{"formula": "tetragonal Ir₄SiP", "sg": "P4/mmm", "xc": "PBEsol with spin–orbit coupling", "electrical resistivity along the a axis at 300 K [μΩ·cm]": 8.3, "resistivity ρ_c at T = 300 K [μΩ·cm]": 8.9}
{"formula": "tetragonal HoAu₂", "sg": "I4/mmm", "xc": "r2SCAN meta-GGA", "electrical resistivity along the a axis at 300 K [μΩ·cm]": 11, "resistivity ρ_c at T = 300 K [μΩ·cm]": 8.2}
{"formula": "tetragonal LaAuAl₃", "sg": "I4mm", "xc": "PBEsol with spin–orbit coupling", "electrical resistivity along the a axis at 300 K [μΩ·cm]": 14, "resistivity ρ_c at T = 300 K [μΩ·cm]": 17}
{"formula": "rhombohedral Hf₂V₃Co", "sg": "R-3m", "xc": "PBEsol with spin–orbit coupling", "electrical resistivity along the a axis at 300 K [μΩ·cm]": 48, "resistivity ρ_c at T = 300 K [μΩ·cm]": 39}
{"formula": "tetragonal La₂Ni₄GeP₃", "sg": "P-4m2", "xc": "r2SCAN meta-GGA", "electrical resistivity along the a axis at 300 K [μΩ·cm]": 40, "resistivity ρ_c at T = 300 K [μΩ·cm]": 72}
{"formula": "hexagonal BaAu₅", "sg": "P6/mmm", "xc": "PBEsol with spin–orbit coupling", "electrical resistivity along the a axis at 300 K [μΩ·cm]": 45, "resistivity ρ_c at T = 300 K [μΩ·cm]": 16}
{"formula": "hexagonal Y₃RhIn₅", "sg": "P-62m", "xc": "r2SCAN meta-GGA", "electrical resistivity along the a axis at 300 K [μΩ·cm]": 25, "resistivity ρ_c at T = 300 K [μΩ·cm]": 32}
{"formula": "hexagonal HfMoP", "sg": "P-62m", "xc": "r2SCAN meta-GGA", "electrical resistivity along the a axis at 300 K [μΩ·cm]": 66, "resistivity ρ_c at T = 300 K [μΩ·cm]": 27}
{"formula": "Chevrel-phase Mo₃S₄", "xc": "r2SCAN meta-GGA", "electrical resistivity along the a axis at 300 K [μΩ·cm]": 500, "resistivity ρ_c at T = 300 K [μΩ·cm]": 540}
{"formula": "LaSn", "sg": "Cmcm", "xc": "PBEsol with spin–orbit coupling", "electrical resistivity along the a axis at 300 K [μΩ·cm]": 160, "b-axis resistivity at 300 K [μΩ·cm]": 60, "resistivity ρ_c at T = 300 K [μΩ·cm]": 28}
{"formula": "tetragonal ScPd₅As", "sg": "P4/mmm", "xc": "r2SCAN meta-GGA", "electrical resistivity along the a axis at 300 K [μΩ·cm]": 21, "resistivity ρ_c at T = 300 K [μΩ·cm]": 12}
{"formula": "trigonal Hf₂N", "sg": "P-3m1", "xc": "r2SCAN meta-GGA", "electrical resistivity along the a axis at 300 K [μΩ·cm]": 42, "resistivity ρ_c at T = 300 K [μΩ·cm]": 37}
{"formula": "hexagonal Y₃Mg₃Pt₂Cu", "sg": "P-62m", "xc": "PBEsol with spin–orbit coupling", "electrical resistivity along the a axis at 300 K [μΩ·cm]": 76, "resistivity ρ_c at T = 300 K [μΩ·cm]": 24}
{"formula": "GdRhSi3", "sg": "I4mm", "xc": "DFT (PBEsol)", "electrical resistivity along the a axis at 300 K [μΩ·cm]": 29, "resistivity ρ_c at T = 300 K [μΩ·cm]": 47}
{"formula": "hexagonal La₅Sb₃Br", "sg": "P6₃/mcm", "xc": "r2SCAN meta-GGA", "electrical resistivity along the a axis at 300 K [μΩ·cm]": 140, "resistivity ρ_c at T = 300 K [μΩ·cm]": 42}
{"formula": "orthorhombic CaPdAl", "sg": "Pbcm", "xc": "r2SCAN meta-GGA", "electrical resistivity along the a axis at 300 K [μΩ·cm]": 48, "b-axis resistivity at 300 K [μΩ·cm]": 11, "resistivity ρ_c at T = 300 K [μΩ·cm]": 22}
{"formula": "CuAl2-type FeGe₂", "xc": "DFT (PBEsol)", "electrical resistivity along the a axis at 300 K [μΩ·cm]": 38, "resistivity ρ_c at T = 300 K [μΩ·cm]": 75, "experiment": "resistivity = 72 μΩ cm (single crystal, in the basal plane, 295 K, AC resistance bridge), resistivity = 167 μΩ cm (single crystal, along c, 295 K, AC resistance bridge)"}
{"formula": "tetragonal PrZn₂Al₂", "sg": "I4/mmm", "xc": "r2SCAN meta-GGA", "electrical resistivity along the a axis at 300 K [μΩ·cm]": 11, "resistivity ρ_c at T = 300 K [μΩ·cm]": 22}
{"formula": "orthorhombic Ba₂PtIrN₂", "sg": "Pmmm", "xc": "PBEsol with spin–orbit coupling", "electrical resistivity along the a axis at 300 K [μΩ·cm]": 3.9, "b-axis resistivity at 300 K [μΩ·cm]": 4.2, "resistivity ρ_c at T = 300 K [μΩ·cm]": 84}
{"formula": "hexagonal Ba₄RhAuZn₂", "sg": "P-6m2", "xc": "PBEsol with spin–orbit coupling", "electrical resistivity along the a axis at 300 K [μΩ·cm]": 73, "resistivity ρ_c at T = 300 K [μΩ·cm]": 92}
{"formula": "tetragonal Lu₂Cu₂In", "sg": "P4/mbm", "xc": "r2SCAN meta-GGA", "electrical resistivity along the a axis at 300 K [μΩ·cm]": 40, "resistivity ρ_c at T = 300 K [μΩ·cm]": 19}
{"formula": "hexagonal Os", "sg": "P6₃/mmc", "xc": "PBEsol with spin–orbit coupling", "electrical resistivity along the a axis at 300 K [μΩ·cm]": 9.0, "resistivity ρ_c at T = 300 K [μΩ·cm]": 6.0, "experiment": "resistivity = 9.5 μΩ cm (hexagonal close packed, 293 K), resistivity = 9.5 μΩ cm (hcp, 273 K)"}
{"formula": "CaBe2Ge2-type SmNi₂As₂", "xc": "r2SCAN meta-GGA", "electrical resistivity along the a axis at 300 K [μΩ·cm]": 27, "resistivity ρ_c at T = 300 K [μΩ·cm]": 36}
{"formula": "CrB4", "sg": "Pnnm", "xc": "r2SCAN meta-GGA", "electrical resistivity along the a axis at 300 K [μΩ·cm]": 11, "b-axis resistivity at 300 K [μΩ·cm]": 13, "resistivity ρ_c at T = 300 K [μΩ·cm]": 48}
{"formula": "tetragonal BaPdPtSb₂", "sg": "I4/mmm", "xc": "PBEsol with spin–orbit coupling", "electrical resistivity along the a axis at 300 K [μΩ·cm]": 42, "resistivity ρ_c at T = 300 K [μΩ·cm]": 110}
{"formula": "YMg₂ Laves phase", "xc": "r2SCAN meta-GGA", "electrical resistivity along the a axis at 300 K [μΩ·cm]": 37, "resistivity ρ_c at T = 300 K [μΩ·cm]": 46}
{"formula": "tetragonal YIrSi₃", "sg": "I4mm", "xc": "r2SCAN meta-GGA", "electrical resistivity along the a axis at 300 K [μΩ·cm]": 26, "resistivity ρ_c at T = 300 K [μΩ·cm]": 24}
{"formula": "orthorhombic Pd₅Al₃", "sg": "Pbam", "xc": "r2SCAN meta-GGA", "electrical resistivity along the a axis at 300 K [μΩ·cm]": 28, "b-axis resistivity at 300 K [μΩ·cm]": 21, "resistivity ρ_c at T = 300 K [μΩ·cm]": 20}
{"formula": "tetragonal LaPd₂Al₂", "sg": "P4/nmm", "xc": "r2SCAN meta-GGA", "electrical resistivity along the a axis at 300 K [μΩ·cm]": 42, "resistivity ρ_c at T = 300 K [μΩ·cm]": 120}
{"formula": "tetragonal LaMg₂AuSn", "sg": "I4mm", "xc": "r2SCAN meta-GGA", "electrical resistivity along the a axis at 300 K [μΩ·cm]": 24, "resistivity ρ_c at T = 300 K [μΩ·cm]": 59}
{"formula": "TmAl", "sg": "Pbcm", "xc": "r2SCAN meta-GGA", "electrical resistivity along the a axis at 300 K [μΩ·cm]": 120, "b-axis resistivity at 300 K [μΩ·cm]": 85, "resistivity ρ_c at T = 300 K [μΩ·cm]": 44}
{"formula": "GeP3", "sg": "R-3m", "xc": "r2SCAN meta-GGA", "electrical resistivity along the a axis at 300 K [μΩ·cm]": 29, "resistivity ρ_c at T = 300 K [μΩ·cm]": 14}